At the DFT-HSE06 level, zinc blende CuO (uniaxially strained by -2.4% along [110]) shows a volume of 11 Å³/atom. Measurements on unstrained CuO (C2/c) find a volume of 10.13 Å³/atom (diffraction).

According to r2SCAN+SOC, tetragonal WGe2 [#139] has a volume of 15 Å³/atom.

At the DFT-r2SCAN level, orthorhombic Sn3PbS4 [#65] shows a volume of 25 Å³/atom.

At the PET-OMAD-S+D3(BJ) (machine-learned potential) level, GaAlS2 [P-6m2] shows a volume of 20 Å³/atom.

According to DFT-r2SCAN, rhombohedral Mo4Ta [#166] has a volume of 16 Å³/atom.

According to DFT-r2SCAN, tetragonal Ga2Au4YLa5 [#107] has a volume of 26 Å³/atom.

According to MACE-MPA-0 (machine-learned potential), CrB-type YGe has a volume of 23 Å³/atom.

At the r2SCAN+rVV10 level, monoclinic ZnTiZrN [#10] shows a volume of 15 Å³/atom.

According to DFT-r2SCAN, LiCa4Ga3N6 [Im-3m] has a volume of 16 Å³/atom.

According to r2SCAN+rVV10, monoclinic SnBrI [#12] has a volume of 37 Å³/atom.

At the DFT-r2SCAN level, orthorhombic TaMg3N3 [#63] (biaxially strained by +1% in the (100) plane) shows a volume of 13 Å³/atom.

At the DFT-PBEsol level, Al2GaAs3 [R3] shows a volume of 23 Å³/atom.

At the DFT-PBEsol level, orthorhombic VWO4 [#44] shows a volume of 17 Å³/atom.

According to DFT-HSE06, tetragonal RhYGe3 [#107] has a volume of 19 Å³/atom.

At the DFT-PBEsol level, InGaPAs [Pmm2] (-3.6% uniaxial strain along [001]) shows a volume of 24 Å³/atom.

At the PET-OMAD-S (machine-learned potential) level, Ti3SnO8 [C222] shows a volume of 12 Å³/atom.